When ordered Si<sub>0.5</sub>Ge<sub>0.5</sub> (space group R-3m, rhombohedral) (on the lattice of SiSn) is calculated with LDA (remark: doubtful), the density of states within about 0.2 eV of the Fermi energy is 0.070 states/eV per atom. We ran PBE+SOC on Ta2AsP (space group Imm2) (-2% biaxial strain in the (001) plane) and found that its density of states within about 0.2 eV of the Fermi energy is 0.118 states/eV per atom. We ran PBE0@PBE on ordered Hg<sub>0.5</sub>Zn<sub>0.5</sub>S (space group P3m1, trigonal) (-1.6% biaxial strain in the (0001) plane) and found that its calculated min. direct gap is 1.879 eV. In the lab, SiO2 (P42/mnm) shows a C33 of 776 GPa (stishovite (rutile structure), 298 K), a C44 of 258 GPa (single crystal, Brillouin scattering), a Poisson's ratio of 0.217 (stishovite, 298 K, isotropic aggregate average from single-crystal elastic constants), a longitudinal speed of sound of 11.7 km/s (stishovite, 298 K, isotropic average from elastic moduli), a transverse speed of sound of 7.16 km/s (stishovite, 300 K) and a Debye temperature of 1152 K (stishovite, 298 K). When rutile-type SiO<sub>2</sub> is calculated with PBE, the second-order elastic constant C<sub>33</sub> is 691.5 GPa, the second-order elastic constant C<sub>44</sub> is 229.0 GPa, the Poisson's ratio (Voigt–Reuss–Hill average) is 0.201, the longitudinal wave speed c<sub>L</sub> in a polycrystal is 11.42 km s⁻¹, the speed of sound (shear waves, polycrystal) is 6.985 km s⁻¹ and the elastic Debye temperature θ<sub>D</sub> is 1146 K. We ran BLYP on LaScAl2O6 (space group I-42m) (remark: doubtful: it includes the strain energy of another functional's geometry) and found that its ΔE<sub>f</sub> is -3.33 eV atom⁻¹. As measured, NaPO3 (P21/c) has a volume of 13.12 Å³/atom (diffraction). We ran r2SCAN on NaPO<sub>3</sub> (space group R-3c, rhombohedral) and found that its atomic volume is 13.3 Å³/atom. We ran PET-MAD-S 1.6 (machine-learned potential) on Li3Ag (space group Fm-3m) and found that its K<sub>0</sub> is 26 GPa. We ran PBEsol on Hg<sub>3</sub>SeTe<sub>2</sub> (space group C222<sub>1</sub>, orthorhombic) and found that its energy relative to the ordered I-4m2 structure is -2.742 meV atom⁻¹. When Ni<sub>3</sub>Sn<sub>2</sub>Sb<sub>2</sub> (space group C2/m, monoclinic) is calculated with PBEsol, the density of states within about 0.2 eV of the Fermi energy is 0.446 states/eV per atom. When ordered Li<sub>2</sub>TiSi<sub>0.5</sub>Ge<sub>0.5</sub>O<sub>5</sub> (space group P-4m2, tetragonal) (+3.6% biaxial strain in the (001) plane) is calculated with PBEsol, the lattice parameter a is 6.752 Å, the unit-cell edge length c is 4.151 Å, the ρ is 3.371 g cm⁻³, the mean distance to the closest neighbouring atom is 1.784 Å, the shortest Li–X distance (X in the first shell) is 2.041 Å and the longest Li–X distance (X = first-shell neighbor) is 2.063 Å. We ran PBE on NaYO2 (space group R-3m) and found that its calculated E<sub>gap</sub> is 4.25 eV. When Ba<sub>2</sub>TaIrO<sub>6</sub> (space group P4/mmm, tetragonal) is calculated with TPSS, the density of states within about 0.2 eV of the Fermi energy is 0.165 states/eV per atom. We ran r2SCAN+D3(BJ) on Li<sub>2</sub>PbNP (space group P4/mmm, tetragonal) and found that its density of states within about 0.2 eV of the Fermi energy is 0.482 states/eV per atom. We ran PBEsol on Y<sub>2</sub>SSe<sub>2</sub> (space group P-6m2, hexagonal) (-1% biaxial strain in the (0001) plane) (remark: without LO-TO splitting) and found that its top zone-centre optical mode is 398 cm⁻¹. Experimentally, MgTiO3 (R-3) at ambient pressure has a volume of 10.25 Å³/atom (diffraction). We ran rigid-ion Morse (force field) on geikielite (MgTiO<sub>3</sub>) (space group R-3, rhombohedral) (at 10 GPa) and found that its atomic volume is 10.0 Å³/atom. We ran WC on VMn (space group Pm-3m, cubic) and found that its Fermi velocity averaged over the Fermi surface is 4.999 10⁵ m/s. When CsFeHfF<sub>7</sub> (space group Cmcm, orthorhombic) is calculated with PBE+U, the lattice parameter a is 6.605 Å, the b-axis lattice constant is 11.50 Å and the unit-cell edge length c is 8.402 Å. When Pt<sub>5</sub>Rh<sub>3</sub> (space group I4/mmm, tetragonal) (+0.5% biaxial strain in the (001) plane) is calculated with PBEsol, the out-of-plane strain ε<sub>⊥</sub> for the (001) orientation is -0.581 %. We ran PBEsol on ordered Ca<sub>0.5</sub>Sr<sub>0.5</sub>F<sub>2</sub> (space group R-3m, rhombohedral) and found that its ΔE<sub>f</sub> is -3.95 eV atom⁻¹. We ran LDA on Ta4NiAl11 (space group C222) (+2% biaxial strain in the (001) plane, other dimensions held) and found that its density of states within about 0.4 eV of the Fermi energy is 0.389 states/eV per atom, its E<sub>strained</sub> − E<sub>unstrained</sub> is 13.61 meV atom⁻¹ and its average in-plane stress (tensile positive) is 6.989 GPa. We ran PET-OMat-S (machine-learned potential) on CuIr<sub>3</sub>Ni<sub>2</sub> (space group P3m1, trigonal) and found that its atomic volume is 13.2 Å³/atom. We ran PBEsol on Sc<sub>4</sub>IrPtGa<sub>2</sub> (space group R-3m, rhombohedral) (+0.8% biaxial strain in the (0001) plane) and found that its out-of-plane strain ε<sub>⊥</sub> for the (0001) orientation is -0.592 %. When MgZn2O3 (space group P3m1) is calculated with rigid-ion Morse (force field), the atomic volume is 11.8 Å³/atom. As measured, PbZrO3 (Pbam) has a volume of 14.27 Å³/atom (100 K, diffraction). When cubic PbZrO<sub>3</sub> is calculated with RPBE, the atomic volume is 15.0 Å³/atom. We ran LDA on ilmenite NaSbO<sub>3</sub> (space group R-3, rhombohedral) (+1% biaxial strain in the (0001) plane) (remark: doubtful) and found that its hole effective mass (harmonic mean over directions) is 4.300 m0. We ran PET-OMAD-S (machine-learned potential) on In<sub>4</sub>BAsSb<sub>4</sub> (space group R-3m, rhombohedral) (remark: without LO-TO splitting) and found that its top zone-centre optical mode is 193 cm⁻¹. When ordered InGa<sub>0.5</sub>Al<sub>0.5</sub>O<sub>3</sub> (space group P-6m2, hexagonal) (+1.2% biaxial strain in the (0001) plane) is calculated with PBEsol, the atomic volume is 11.4 Å³/atom. We ran PBEsol on NbW<sub>2</sub>Si<sub>6</sub> (space group Fmmm, orthorhombic) (+2% uniaxial strain along [001], other dimensions held) and found that its mean distance to the closest neighbouring atom is 2.628 Å, its shortest W–X distance (X in the first shell) is 2.629 Å and its longest W–X distance (X = first-shell neighbor) is 2.682 Å. When TaPO<sub>5</sub> (space group C2/c, monoclinic) (on the lattice of VPO5) is calculated with HSE06, the calculated min. direct gap is 5.644 eV. We ran MACE-MPA-0 (machine-learned potential) on ordered Hg<sub>1.5</sub>Zn<sub>1.5</sub>Ga (space group Amm2, orthorhombic) and found that its lowest Γ-point phonon frequency excluding acoustic modes (imaginary reported as negative) is -29.47 cm⁻¹. When CuBr-IV (+0.75% biaxial strain in the (001) plane) is calculated with r2SCAN+D3(BJ), the E<sub>strained</sub> − E<sub>unstrained</sub> is 0.271 meV atom⁻¹ and the average in-plane stress (tensile positive) is 0.353 GPa. When NiPtAgAl (space group F-43m, cubic) is calculated with PET-OMat-S (machine-learned potential), the atomic volume is 14.5 Å³/atom.